First-principles data

In the lab, HoPO4 (I41/amd) shows a volume of 11.86 Å³/atom (diffraction). HoPO<sub>4</sub> (space group I4<sub>1</sub>/amd) was studied in r²SCAN, where its cell volume per atom equals 11.8 Å³ per atom. In experiments on PrNi5 (P6/mmm), the volume is 14.12 Å³/atom (diffraction). PrNi<sub>5</sub> (space group P6/mmm) was studied in AM05, where its cell volume per atom equals 13.6 Å³ per atom. Experiment gives Mn3Sn (P63/mmc) a volume of 15.77 Å³/atom (diffraction). Mn<sub>3</sub>Sn (space group P6<sub>3</sub>/mmc) was studied in BEEF-vdW, where its cell volume per atom equals 15.3 Å³ per atom. Within GGA-PBE, LaRh (space group Cmcm) is found to have a cell volume per atom of 23.9 Å³ per atom.